{"compound": "Mn4 Pb3 Sc4 Si1", "space_group": "I4mm", "method": "DFT-HSE06", "net spin moment [μ_B/atom]": 1.3}
{"compound": "YNiIn", "space_group": "P-62m", "system": "(10-10) surface, 6.4 Å film", "method": "r2SCAN+rVV10", "work function φ [eV]": 3.1}
{"compound": "I4 O3 W2", "space_group": "C2/m", "system": "2D form, 2-layer slab", "method": "r2SCAN+rVV10", "cleavage energy [J m-2]": 0.3}
{"compound": "Ge8 S1 Se7", "space_group": "Cm", "system": "Bi dopant on a Se site (site 1 of 5), 1-in-14 replacement", "method": "rVV10", "ΔE_sub [eV]": 1.9}
{"compound": "N5 Sc8", "space_group": "R-3m", "system": "neutral missing Sc atom (site 3 of 4), in the scandium-rich limit, using a cell of 52 atoms", "method": "DFT-r2SCAN", "energy of formation [eV]": 5.1}
{"compound": "Co1 Mn2 Ni12", "space_group": "C2/m", "method": "MACE-MPA-0 (machine-learned potential)", "shear modulus (VRH average) [GPa]": 86.66, "Young's modulus E in the Hill approximation [GPa]": 223.3, "Γ-point frequency of the computational cell's topmost phonon branch [cm⁻¹]": 265.8, "enthalpy of mixing ΔH_mix from the R-3m end members CoNi4 and MnNi4 [meV per atom]": -11.72, "Poisson's ratio (Voigt–Reuss–Hill average)": 0.288, "isotropic aggregate V_P [km s⁻¹]": 5.785}
{"compound": "Cd7 Hg1 S7 Se1", "space_group": "Cm", "system": "Al dopant on a Cd site (site 4 of 5), 1-in-14 replacement", "method": "DFT-HSE06", "calculated max. energy gap near E_F [eV]": 1.617, "calculated highest occupied to lowest unoccupied eigenvalue gap [eV]": 0.000}
{"compound": "Co1 Ge1 Mn2", "space_group": "F-43m", "method": "BEEF-vdW", "density of states within about 0.4 eV of the Fermi energy [states/eV per atom]": 1.244, "near-E_F spin polarization [%]": -31.25, "largest atomic spin magnetic moment [μB]": 2.897}
{"compound": "Co8 Ni1", "space_group": "I4/mmm", "system": "neutral Ni-on-Co antisite defect (next to 11 Co and 1 Ni), in the cobalt-rich limit, using a cell of 27 atoms", "method": "DFT-HSE06", "remark": "doubtful: it includes the strain energy of another functional's geometry", "energy of formation [eV]": 0.9}
{"compound": "Pb2 Pd1", "system": "(100)-oriented film, thickness t ≈ 14 Å", "method": "DFT (LDA)", "work function φ [eV]": 4.1}
{"compound": "O6 Pd3 Zn1", "space_group": "Cmmm", "system": "neutral missing Pd atom (6-fold site), supercell size: 40 atoms", "method": "DFT-r2SCAN", "average displacement of first-nearest-neighbor atoms away from the defect site [Å]": 0.163, "greatest distance moved by any host atom [Å]": 0.305}
{"compound": "orthorhombic perovskite CaZrO3", "method": "DFT-PBEsol", "a-axis lattice constant [Å]": 5.751, "unit cell dimension b [Å]": 7.981, "unit-cell parameter c [Å]": 5.558, "experiment": "a = 5.759, b = 8.007, c = 5.583 Å (diffraction, on the paper's own axes)"}